Computed values

- BIr₄Rh₅ (space group P6̄m2): DFT-r2SCAN mean atomic volume 13.2 Å³ per atom
- CaCu5-type Co₅Y: DFT-PBE mean atomic volume 13.8 Å³ per atom; vs measured: volume 14.02 Å³/atom (diffraction)
- Ge₂LuPd (space group Immm): DFT-r2SCAN mean atomic volume 18.7 Å³ per atom
- HfH2(BH4) (space group Pban): r2SCAN+D4 mean atomic volume 6.8 Å³ per atom
- HgLi₂Th (space group Fm3̄m): DFT-r2SCAN mean atomic volume 20.4 Å³ per atom
- Cl₇Na₅Tl₂ (space group Cmmm): r2SCAN+rVV10 mean atomic volume 24.4 Å³ per atom
- Ca2H(BH4)3 (space group I-4m2): DFT-r2SCAN mean atomic volume 8.3 Å³ per atom
- La3Y2Pb3 (space group P63/mcm): DFT-r2SCAN mean atomic volume 33.1 Å³ per atom
- CsZn4AsP2 (space group P4/mmm): DFT-HSE06 mean atomic volume 22.6 Å³ per atom
- Sr2CoUO6 (space group P21/c): r2SCAN+U mean atomic volume 13.8 Å³ per atom
- ClCs₅S₂ (space group P2₁2₁2₁): r2SCAN+rVV10 mean atomic volume 39.6 Å³ per atom
- B₂O₆S (space group C2): DFT-r2SCAN mean atomic volume 9.1 Å³ per atom
- O₂Ti (space group C2/m): r2SCANh mean atomic volume 13.6 Å³ per atom; vs measured: O2Ti (P42/mnm): volume 10.39 Å³/atom (diffraction)
- tetragonal Mn2Sb (space group P4/nmm): DFT-PBE mean atomic volume 16.5 Å³ per atom; vs measured: volume 18.17 Å³/atom (diffraction)
- YMn2H6 (space group F-43m): DFT-r2SCAN mean atomic volume 8.2 Å³ per atom
- Al₃CuLi₄O₈ (space group R3̄m): DFT-r2SCAN mean atomic volume 8.1 Å³ per atom
- kesterite Cu₂Se₄SnZn: DFT-r2SCAN mean atomic volume 23.1 Å³ per atom; vs measured: Cu2Se4SnZn (I-42m): volume 22.93 Å³/atom (diffraction)
- ClCsF₄Tl₄ (space group P1̄): r2SCAN+rVV10 mean atomic volume 25.4 Å³ per atom
- BaFe₃MnO₇ (space group Cc): r2SCAN+U mean atomic volume 13.3 Å³ per atom
- Fe₃KNb₄O₁₂ (space group Im3̄): r2SCAN+U mean atomic volume 11.5 Å³ per atom
- Cr₄O₁₂Ti₃Y (space group R3̄): r2SCAN+U mean atomic volume 10.4 Å³ per atom
- F₄MnNa₄O (space group P3m1): r2SCAN+U mean atomic volume 12.5 Å³ per atom
- hydrophilite (CaCl₂): r2SCAN+rVV10 mean atomic volume 27.4 Å³ per atom; vs measured: volume 28.09 Å³/atom (diffraction)
- LiMnN (space group P4₂/mmc): DFT-r2SCAN mean atomic volume 9.9 Å³ per atom
- NiIn (space group P6/mmm): BEEF-vdW mean atomic volume 18.1 Å³ per atom
- AlCo₂GaMn₄ (space group P1): DFT-r2SCAN mean atomic volume 13.2 Å³ per atom
- HMn₂NaO₄ (space group P2₁/m): r2SCAN+U+rVV10 mean atomic volume 9.9 Å³ per atom
- Ge₂Ir₃Lu (space group P6/mmm): DFT-PBE mean atomic volume 17.2 Å³ per atom
- F₁₁K₂Tc₂ (space group I4/mmm): DFT-r2SCAN mean atomic volume 18.0 Å³ per atom
- AgBa₂O₆Re (space group Fm3̄m): DFT-r2SCAN mean atomic volume 15.0 Å³ per atom
- CuLi₂Mn₃N₃ (space group Pmmn): DFT-r2SCAN mean atomic volume 11.0 Å³ per atom
- Ag₂Al₃AuGd₃ (space group P6̄2m): DFT-r2SCAN mean atomic volume 21.5 Å³ per atom